Crystal & Space group & System & Theory & Remark & Result & experiment \\
\hline
rhombohedral ruthenium nickel germanide (RuNiGe$_{4}$) & R-3m, #166 & +3% (11-20) biaxial strain & SevenNet-0 (machine-learned potential) & - & average volume per atom 16.7 Å^3/atom & - \\
iridium ruthenium chloride (IrRuCl$_{6}$) & - & 2D sheet, uniaxial Δa/a$_{0}$ = +2% at fixed transverse dimensions, with a the shortest lattice vector & PW91 & - & electronic density of states near the Fermi level (within about 0.2 eV) 0.882 states/eV per atom; spin polarization near the Fermi level -92.93 %; maximum site-projected spin moment 0.681 μ_B & - \\
h-scandium(III) nitride & - & - & r2SCAN+rVV10 & - & average volume per atom 13.4 Å^3/atom & ScN (Fm-3m): volume 11.39 Å³/atom (diffraction) \\
InGaPSb & Pmm2 & - & SevenNet-l3i5+D3(BJ) (machine-learned potential) & - & softest optical mode frequency at q = 0 (negative if unstable) 73.11 cm^-1 & - \\
orthorhombic ordered CdSe$_{0.5}$S$_{0.5}$ & Pmn2$_{1}$, #31 & +1.5% (001) biaxial strain, out-of-plane dimension fixed & MACE-MPA-0 (machine-learned potential) & - & strain energy E$_{s}$ 3.574 meV atom⁻¹; average in-plane stress (tensile positive) 1.311 GPa & - \\
RbLi₂BaSe₄ & I4mm & - & GGA-PBEsol & doubtful & electronic density of states near the Fermi level (within about 0.2 eV) 0.233 states/eV per atom & - \\
monoclinic TiSiN$_{2}$O & Cc, #9 & under 4 GPa & PBE0 & - & calculated band-gap energy 4.76 eV & - \\
InAl2Sb3 & Cm & Cm order with 50% unlike pairs & HSE06@PBE & - & calculated band-gap energy 1.23 eV & - \\
MgLaLuO4 & I4mm & at 12 GPa & MACE-MPA-0 (machine-learned potential) & - & average volume per atom 11.8 Å^3/atom & - \\
RuCo3NiSi10 & Imm2 & +1% biaxial strain in the (001) plane & SevenNet-l3i5 (machine-learned potential) & doubtful: it relaxed to a cell whose proportions differ from the given one's by over 8% & strain energy E$_{s}$ 0.731 meV atom⁻¹; average in-plane stress (tensile positive) 0.864 GPa & - \\
LiBiO3 & R-3 & on the lattice of LiNbO3 & SevenNet-0+D3(BJ) (machine-learned potential) & - & softest optical mode frequency at q = 0 (negative if unstable) 93.24 cm^-1 & - \\
orthorhombic ordered PbHf$_{0.5}$Ti$_{0.5}$O$_{3}$ & Pmm2, #25 & +2.4% (100) biaxial strain & r2SCAN meta-GGA & - & calculated smallest direct gap 2.746 eV & - \\